Benchmark for Al4CO4 (Cmc21)

### Formation energy
| source | value | notes |
|---|---|---|
| vdW-DF2 | -2.742 eV/atom | calculated |
| PBE | -2.26 eV/atom | calculated |
| PBEsol | -2.332 eV/atom | calculated |
| HSE06 | -2.402 eV/atom | calculated |
| r2SCAN+rVV10 | -2.528 eV/atom | calculated |
| LDA | -2.566 eV/atom | calculated |
| TPSS | -2.382 eV/atom | calculated |
| MACE-MPA-0+D3(BJ) (machine-learned potential) | -2.43 eV/atom | calculated |
| rMS-RPBEl | -2.216 eV/atom | calculated |
| SevenNet-l3i5 (machine-learned potential) | -2.316 eV/atom | calculated |
| SCAN | -2.549 eV/atom | calculated |
| r2SCAN | -2.51 eV/atom | calculated |
| MACE-MPA-0 (machine-learned potential) | -2.426 eV/atom | calculated |
| the RPA on formation and cohesion (on r2SCAN's orbitals) | -2.59 eV/atom | calculated |
| expt. | -2303 kJ/mol, or -2.652 eV/atom | formation enthalpy, powder, 298.15 K, vapour pressure measurements |

### Volume
| source | value | notes |
|---|---|---|
| LDA | 12.05 Å³/atom | calculated |
| PET-OMat-S+D3(BJ) (machine-learned potential) | 12.44 Å³/atom | calculated |
| HSE06 | 12.39 Å³/atom | calculated |
| r2SCAN | 12.38 Å³/atom | calculated |
| MACE-MPA-0+D3(BJ) (machine-learned potential) | 12.34 Å³/atom | calculated |
| MS-PBEl | 12.63 Å³/atom | calculated |
| r2SCAN+D3(BJ)-ATM | 12.29 Å³/atom | calculated |
| r2SCAN+rVV10 | 12.31 Å³/atom | calculated |
| vdW-DF2 | 12.97 Å³/atom | calculated |
| MACE-MPA-0 (machine-learned potential) | 12.59 Å³/atom | calculated |
| CHGNet 0.3.0 (machine-learned potential) | 12.69 Å³/atom | calculated |
| PBEsol | 12.48 Å³/atom | calculated |
| TPSS | 12.58 Å³/atom | calculated |
| PBE | 12.73 Å³/atom | calculated |
| expt. | 12.46 Å³/atom | diffraction |